In6Se7 in P21/m, +0.8% biaxial strain in the (001) plane by GGA-PBEsol => volume 25.5 Å³/atom; vs experimental value: unstrained In6Se7 (P21): volume 25.55 Å³/atom (diffraction)
BiScO3 in R3c, at 3 GPa by PET-OMat-S (machine-learned potential) => volume 13.7 Å³/atom; vs experimental value: BiScO3 (C2) at ambient pressure: volume 13.73 Å³/atom (diffraction)
trigonal TaNbN in P3m1, -0.5% uniaxial strain along [0001] by GGA-PBEsol => volume 13.3 Å³/atom
YHg in Pm-3m by r²SCAN => volume 25.5 Å³/atom; vs experimental value: volume 24.92 Å³/atom (diffraction)
tetragonal Zn2SeTe in P-4m2 by GGA-PBE => volume 26.4 Å³/atom
fluorite-type SiO2 in Fm-3m by PET-OMat-S (machine-learned potential) => volume 8.0 Å³/atom; vs experimental value: SiO2 (P3121): volume 12.56 Å³/atom (diffraction)
cubic scandium mononitride by WC => volume 11.2 Å³/atom; vs experimental value: volume 10.94 Å³/atom (diffraction)
orthorhombic WCrO6 in Pmma by GGA-PBE => volume 14.6 Å³/atom
cubic Ga2PAs in F-43m by PET-MAD-S 1.6 (machine-learned potential) => volume 21.5 Å³/atom
tetragonal SnGe in I-4m2, at 2 GPa by GFN1-xTB (tight binding) => volume 19.6 Å³/atom
NaMgAs in P4/nmm, +1.2% biaxial strain in the (001) plane by PBE+D3(BJ) => volume 22.7 Å³/atom; vs experimental value: unstrained NaMgAs (P4/nmm): volume 23.18 Å³/atom (diffraction)
hexagonal SiC (silicon carbide) in P-6m2 by WC => volume 9.1 Å³/atom; vs experimental value: SiC (R3m): volume 10.33 Å³/atom (diffraction)